Simulation summary

* cubic Tc2TiGe (Fm-3m, no. 225): DFT (r2SCAN) cell volume per atom 14.3 Å^3/atom
* tetragonal AlMnLu (P4122, no. 91): DFT (r2SCAN) net magnetization 0.00 μB per atom
* orthorhombic Nb3C7 (Pmmm, no. 47): DFT-PBE net magnetization 0.00 μB per atom
* rhombohedral Hg3GdCs3O6 (R-3m, no. 166): DFT-PBE volumetric mass density 5.29 g/cm^3, decomposition energy ΔEd (compound minus competing phases) 19 meV atom⁻¹, crystal binding energy relative to isolated atoms 3.26 eV per atom
* cubic InAu4Sm (F-43m, no. 216): DFT (r2SCAN) ΔHf -0.49 eV per atom
* LiVO3 (C2/m): r²SCAN+U net magnetization 0.00 μB per atom
* cubic MnMgF6 (Fm-3m, no. 225): DFT-PBE modulus of rigidity 38 GPa, elastic modulus (E) 98 GPa
* monoclinic Li2UO4 (lithium uranate) (C2/m, no. 12): DFT (r2SCAN) cell volume per atom 12.6 Å^3/atom; vs measured: Li2UO4 (Pnma): volume = 11.73 Å³/atom (diffraction)